Calculated properties

DFT (PBEsol) predicts that ordered Ba0.5Sr0.5TiO3 (space group Pmm2, #25) has a volumetric mass density of 5.623 g/cm3, an avg. NN distance rNN of 2.078 Å, an a-axis lattice constant of 3.933 Å, a b-axis lattice constant of 7.860 Å, a lattice parameter c of 3.980 Å and a mean distance between the strontium site and the 8 closest atoms of 2.715 Å. DFT (PBE) predicts that Heusler InAu2Lu has a volumetric mass density of 13.62 g/cm3, an avg. NN distance rNN of 3.002 Å, an a-axis lattice constant of 6.934 Å and a mean distance between the lutetium site and the 8 closest atoms of 3.002 Å. As measured, it has a = 6.822 Å. DFT (PBEsol) gives HfRuN2 (space group P-6m2) a volumetric mass density of 11.93 g/cm3, an avg. NN distance rNN of 2.199 Å, an a-axis lattice constant of 3.096 Å, a lattice parameter c of 5.157 Å and a mean distance between the ruthenium site and the 6 closest atoms of 2.193 Å. DFT-LDA predicts that Pb2Si3C3Sn2 (space group R3m) has a volumetric mass density of 7.244 g/cm3, an avg. NN distance rNN of 2.251 Å, an a-axis lattice constant of 3.205 Å, a lattice parameter c of 59.69 Å and an average first-shell bond length around the Pb site of 3.267 Å. DFT (PBEsol) predicts that CuLi2RbO2 (space group I4mm, #107) has a volumetric mass density of 3.954 g/cm3, an avg. NN distance rNN of 2.043 Å, an a-axis lattice constant of 3.965 Å, a lattice parameter c of 10.41 Å and a mean distance between the rubidium site and the 13 closest atoms of 2.935 Å. DFT (PBEsol) predicts that Ag6CS (space group P-6m2, #187) has a volumetric mass density of 8.826 g/cm3, an avg. NN distance rNN of 2.421 Å, an a-axis lattice constant of 4.415 Å, a lattice parameter c of 7.706 Å and an average first-shell bond length around the Ag site of 2.719 Å. DFT (r2SCAN) predicts that ordered HfSn0.5Si0.5O4 (space group Imm2, #44) has a volumetric mass density of 7.874 g/cm3, an avg. NN distance rNN of 1.911 Å, an a-axis lattice constant of 6.568 Å, a b-axis lattice constant of 6.574 Å and a lattice parameter c of 12.34 Å. PBE+D3(BJ) gives ScB5N6 (space group Amm2) a volumetric mass density of 2.529 g/cm3, an avg. NN distance rNN of 1.494 Å, an a-axis lattice constant of 6.414 Å, a b-axis lattice constant of 2.601 Å, a lattice parameter c of 14.41 Å and a mean distance between the scandium site and the 3 closest atoms of 1.857 Å. DFT (PBEsol) predicts that Hf3La4O12 (space group R-3, #148) has a volumetric mass density of 8.421 g/cm3, an avg. NN distance rNN of 2.124 Å, an a-axis lattice constant of 5.762 Å, a lattice parameter c of 26.40 Å and a mean distance between the hafnium site and the 6 closest atoms of 2.077 Å. DFT (PBE) predicts that ordered Ga0.5In0.5N (space group P3m1, #156) has a volumetric mass density of 6.346 g/cm3, an avg. NN distance rNN of 2.017 Å, an a-axis lattice constant of 3.398 Å, a lattice parameter c of 5.562 Å and a mean distance between the indium site and the 4 closest atoms of 2.144 Å. DFT (PBEsol) gives Ni2PtCo (space group Pmm2, #25) a volumetric mass density of 13.04 g/cm3, an avg. NN distance rNN of 2.499 Å, an a-axis lattice constant of 2.612 Å, a b-axis lattice constant of 4.123 Å, a lattice parameter c of 4.392 Å and a mean distance between the cobalt site and the 12 closest atoms of 2.558 Å. DFT (PBE) predicts that zinc-blende Si0.5Sn0.5 has a volumetric mass density of 4.373 g/cm3, an avg. NN distance rNN of 2.626 Å, an a-axis lattice constant of 6.064 Å and a mean distance between the tin site and the 4 closest atoms of 2.626 Å. DFT (PBE) gives TaAlO4 (space group P-4m2, #115) a volumetric mass density of 7.492 g/cm3, an avg. NN distance rNN of 1.913 Å, an a-axis lattice constant of 3.405 Å, a lattice parameter c of 5.199 Å and a mean distance between the aluminum site and the 4 closest atoms of 1.915 Å. In the lab, TaAlO4 (alumotantite, Pbcn) shows a density of 7.47 g/cm³. DFT (PBEsol) gives C14 Laves phase CaLi2 (space group P63/mmc) a volumetric mass density of 1.100 g/cm3, an avg. NN distance rNN of 3.229 Å, an a-axis lattice constant of 6.129 Å, a lattice parameter c of 10.01 Å and a mean distance between the lithium site and the 6 closest atoms of 3.069 Å. In the lab, it shows a = 6.313, c = 10.28 Å (hexagonal, X-ray powder diffraction). PBE+D3(BJ) gives ordered InTe0.25Se0.5S0.25 (space group P3m1, #156) (P3m1 ordering, 12% unlike pairs) a volumetric mass density of 5.382 g/cm3, an avg. NN distance rNN of 2.677 Å, an a-axis lattice constant of 4.065 Å and a lattice parameter c of 33.49 Å. DFT (PBEsol) gives Pt3PdCo3 (space group R3, #146) a volumetric mass density of 15.60 g/cm3, an avg. NN distance rNN of 2.586 Å, an a-axis lattice constant of 7.009 Å, a lattice parameter c of 6.519 Å and a mean distance between the platinum site and the 12 closest atoms of 2.662 Å. DFT (PBEsol) predicts that CuGaSeTe (space group P3m1) has a volumetric mass density of 5.850 g/cm3, an avg. NN distance rNN of 2.430 Å, an a-axis lattice constant of 4.075 Å, a lattice parameter c of 6.709 Å and a mean distance between the copper site and the 4 closest atoms of 2.453 Å. r²SCAN+D3(BJ) predicts that CuBiTeCl2 (space group Cmcm) has a volumetric mass density of 6.209 g/cm3, an avg. NN distance rNN of 2.713 Å, an a-axis lattice constant of 4.250 Å, a b-axis lattice constant of 13.20 Å, a lattice parameter c of 8.981 Å and a mean distance between the tellurium site and the 2 closest atoms of 2.424 Å. DFT (PBEsol) predicts that ordered Ga0.25Al0.75As (space group Cc, #9) has a volumetric mass density of 4.087 g/cm3, an avg. NN distance rNN of 2.457 Å, an a-axis lattice constant of 13.91 Å, a b-axis lattice constant of 8.029 Å, a lattice parameter c of 6.953 Å and a β angle of the conventional unit cell of 109.5 deg. DFT (PBEsol) predicts that YCe2O3 (space group P-3m1, #164) has a volumetric mass density of 8.024 g/cm3, an avg. NN distance rNN of 2.391 Å, an a-axis lattice constant of 3.419 Å, a lattice parameter c of 8.529 Å and a mean distance between the yttrium site and the 6 closest atoms of 2.344 Å. DFT (PBEsol) gives Li2AuSb (space group F-43m) a volumetric mass density of 7.968 g/cm3, an avg. NN distance rNN of 2.824 Å, an a-axis lattice constant of 6.521 Å and a mean distance between the antimony site and the 8 closest atoms of 2.824 Å. Experimentally, it has a = 6.442 Å (diffraction). DFT (PBE) predicts that GeSiO4 (space group P-3m1) has a volumetric mass density of 2.370 g/cm3, an avg. NN distance rNN of 1.661 Å, an a-axis lattice constant of 5.442 Å, a lattice parameter c of 8.999 Å and a mean distance between the germanium site and the 4 closest atoms of 1.711 Å. DFT (PBEsol) predicts that SnZrSr2O6 (space group P4/mmm, #123) has a volumetric mass density of 5.813 g/cm3, an avg. NN distance rNN of 2.205 Å, an a-axis lattice constant of 4.107 Å, a lattice parameter c of 8.148 Å and a mean distance between the zirconium site and the 6 closest atoms of 2.055 Å. PBE+D3(BJ) predicts that ReSTe (space group P3m1) has a volumetric mass density of 9.520 g/cm3, an avg. NN distance rNN of 2.527 Å, an a-axis lattice constant of 3.278 Å, a lattice parameter c of 25.94 Å and a mean distance between the rhenium site and the 6 closest atoms of 2.562 Å.